When ordered GaP0.4As0.6 in R3m is calculated with LDA, the theoretical E_gap is 0.69 eV. Experiment gives GaP0.4As0.6 (alloy, F-43m) a band gap of 1.91 eV (300 K).
When C2 Si1 Ti1 in P3m1 (+1% (0001) biaxial strain) is calculated with PBE, the minimum optical phonon frequency ω_min at the Γ point (imaginary modes negative) is 202.4 cm⁻¹.
When ordered Si0.5Ge2.5N4 in Pm is calculated with HSE06@PBE, the theoretical lowest direct bandgap is 3.736 eV.
When L12 PtFe3 in Pm-3m is calculated with PBEsol, the net magnetic moment μ is 1.98 Bohr magnetons per atom. In experiments on Fe0.75Pt0.25 (alloy, Fm-3m), the saturation moment per atom is 2.2 μB (magnetization).
We ran PBE on Ge7 Si5 in P3m1 (-3% (10-10) biaxial strain) and found that its mean atomic volume is 21.4 Å³ per atom.
We ran MACE-MPA-0 (machine-learned potential) on K1 La1 Te2 in R-3m (uniaxially strained by -1% along [1-100]) and found that its strain energy is 0.527 meV per atom and its uniaxial normal stress (compression negative) is -0.413 GPa.
When In1 O8 Sc3 Zn2 in R-3m is calculated with PBEsol, the formation energy from the elements is -2.63 eV/atom.
When ordered Sc0.5In0.5N in P4/mmm is calculated with GW (G0W0@LDA), the theoretical lowest direct bandgap is 1.357 eV.
When ordered Cd0.5Zn0.5Se in R-3m is calculated with PBEsol+D3(BJ) (remark: doubtful), the D(E) averaged from about 0.2 eV below to about 0.2 eV above E_F is 0.245 states/eV per atom.
We ran MACE-MPA-0 (machine-learned potential) on Hf1 O6 Sn1 Zn2 in R3 (-1% (0001) biaxial strain) and found that its strain energy is 2.444 meV per atom and its average of the two in-plane principal stresses (tension taken as positive) is -3.277 GPa.
When ordered Hf0.4Zr0.2Ti0.4O2 in R3m is calculated with PBEsol, the cell parameter a is 3.519 Å, the c-axis lattice parameter is 42.16 Å, the density is 7.756 g/cm^3 and the mean nearest-neighbour distance is 2.088 Å.
When C1 Nb2 O2 Ta1 in Cm (using the TaNb2CN2 cell parameters) is calculated with r2SCAN, the D(E) averaged from about 0.2 eV below to about 0.2 eV above E_F is 0.495 states/eV per atom.
We ran PBEsol on chalcopyrite CuBS2 and found that its m_h* (harmonic average over directions) is 0.584 m0.
When B1 ScP is calculated with PBE (remark: without LO-TO splitting), the maximum zone-center phonon frequency (no LO-TO splitting) is 302 cm⁻¹.
When corundum-type In2S3 ((0001) in-plane biaxial strain of +2.4%, no out-of-plane cell relaxation) is calculated with PBE, the strain energy is 13.34 meV per atom and the average of the two in-plane principal stresses (tension taken as positive) is 3.690 GPa.
When Cl1 F1 Li2 in P4/mmm (uniaxially strained by +3% along [100]) is calculated with PBE+D3(BJ), the mean atomic volume is 12.8 Å³ per atom.